Computed values

At the HSE06 hybrid DFT level, Pb8S3SeTe4 (R-3m) shows a calculated bandgap of 1.02 eV.
According to DFT-LDA, I6 Na2 Sn1 Sr1 (R3) (remark: doubtful: it includes the strain energy of another functional's geometry) has an E_f of -1.44 eV per atom.
According to r2SCAN+rVV10, C2 Ge2 Mn3 Ta1 (P3m1) has a magnetization M of 0.81 μB/atom.
At the r2SCAN meta-GGA level, Cu2 Nb1 Pt1 (P4/mmm) shows a lowest q = 0 optical phonon frequency ν_opt (minus sign if imaginary) of 76.97 cm^-1.
At the GGA-PBEsol level, Na1 Rh1 Se2 (R-3m) shows an elastic stiffness c13 of 37.10 GPa, an elastic stiffness c33 of 62.50 GPa, an elastic stiffness c44 of 22.73 GPa, a ν_H of 0.292, a longitudinal wave speed c_L in a polycrystal of 4.040 km/s and a shear sound speed (polycrystalline) of 2.188 km/s.
According to r2SCAN meta-GGA, N5 Nb3 V2 (P-6m2) (using the Ta2Nb3N5 cell parameters) has an average DOS within approximately ±0.2 eV of the Fermi level of 0.109 states/eV per atom.
According to r2SCAN meta-GGA, Pb4 S1 Se4 Sn1 (R3m) (remark: without LO-TO splitting) has a highest-frequency Γ mode without LO–TO splitting of 204 cm^-1.
At the rVV10 level, BiAsSe3 (R3m) shows a lowest q = 0 optical phonon frequency ν_opt (minus sign if imaginary) of 32.19 cm^-1.
According to HISS, As2 Au1 In3 Te2 (P-4m2) (under 2 GPa pressure) has a calculated E_g (direct) of 0.369 eV.
According to r2SCAN+D4, Mg2 S4 Te1 Zn3 (R3m) has an atomic volume of 22.3 Å³/atom.
According to GGA-PBEsol, Ag2 Ca1 Mg2 (I4/mmm) (under biaxial strain of +2% in the (100) plane, other dimensions fixed) has an average DOS within approximately ±0.2 eV of the Fermi level of 0.497 states/eV per atom, an E(ε) − E(0) of 6.149 meV per atom and a direction-averaged in-plane stress σ_ip (positive for tension) of 2.046 GPa.
According to r2SCAN meta-GGA, Cu1 Ge1 Sr2 (R3m) has an atomic volume of 33.0 Å³/atom.
According to AFQMC, Ag1 Al1 S2 (P3m1) has a crystal binding energy relative to isolated atoms of 4.003 eV per atom.
At the GGA-PBEsol level, W3Si5Ge (C2) shows a calculated bandgap of 0.00 eV.
At the r2SCAN meta-GGA level, Zr2N2O (C2/m) (remark: doubtful: two programs disagree under PBEsol) shows an E_f of -2.33 eV per atom.
According to r2SCAN meta-GGA, AlGa3GeAs2Se (Cm) has an E_f of -0.44 eV per atom.
According to GGA-PBEsol, Cd2 Mg1 S6 Zn3 (P1) has a CBM effective mass of 0.17 m_0.
At the rev-vdW-DF2 level, ordered Hf1.5Zr0.5Sn (P-4m2) shows a calculated bandgap of 0.00 eV.
At the HSE06 hybrid DFT level, BaLaZn2Si2 (P-3m1) (-2% biaxial strain in the (0001) plane) shows a lowest q = 0 optical phonon frequency ν_opt (minus sign if imaginary) of 74.15 cm^-1.
According to PBEsol+D3, Al1 Cu2 In1 Se4 (I-4) has an E_f of -0.50 eV per atom.
At the MACE-MPA-0 (machine-learned potential) level, B4 Hf1 Ni4 Zr1 (Cmmm) shows an E_f of -0.66 eV per atom.
According to HSE06 hybrid DFT, La1 Nb1 O4 (F-43m) has an E_f of -3.13 eV per atom.
According to PET-MAD-S 1.6 (machine-learned potential), Be1 Cu2 S4 Si1 (I-42m) (+1% (100) biaxial strain) has an E(ε) − E(0) of 1.181 meV per atom and a direction-averaged in-plane stress σ_ip (positive for tension) of 1.141 GPa.
At the N12 level, Cd1 Cu2 Se1 Sn1 Te3 (Cm) (uniaxially strained by +3% along [010]) shows an E(ε) − E(0) of 4.146 meV per atom and a uniaxial stress (+ tensile, − compressive) of 1.619 GPa.
According to DFT-LDA, In3AlP2As2 (Cmm2) has a calculated bandgap of 0.62 eV.
At the HSE06 hybrid DFT level, Ba2 Ir1 O3 (Immm) shows an average DOS within approximately ±0.2 eV of the Fermi level of 0.232 states/eV per atom.
Experimentally, O3 W1 (P4/nmm) has a volume of 13.83 Å³/atom (diffraction). According to AM05, O3 W1 (P4/nmm) has an atomic volume of 14.0 Å³/atom.
According to r2SCAN meta-GGA, La2InTe (Cmcm) has a lowest q = 0 optical phonon frequency ν_opt (minus sign if imaginary) of 35.92 cm^-1.
At the GGA-PBEsol level, As2 C1 Sc2 Y2 (I4/mmm) (using the Y2Sc2CSb2 cell parameters) shows a calculated bandgap of 0.00 eV.
At the r2SCAN meta-GGA level, Ir1 Mg1 Ru1 Sn1 (Imm2) shows a unit cell dimension a of 4.446 Å, a b-axis lattice constant of 4.446 Å, a c of 6.288 Å, a calculated density of 11.66 g/cm3, a nearest-neighbor distance averaged over all atoms of 2.722 Å and a Mg–neighbour distance averaged over the 8 closest atoms of 2.723 Å.
At the GGA-PBEsol level, Sc2IrAg (P4/mmm) shows a compression modulus of 118 GPa.
At the vdW-DF-cx level, ZnCu7 (Fm-3m) shows an atomic volume of 11.7 Å³/atom.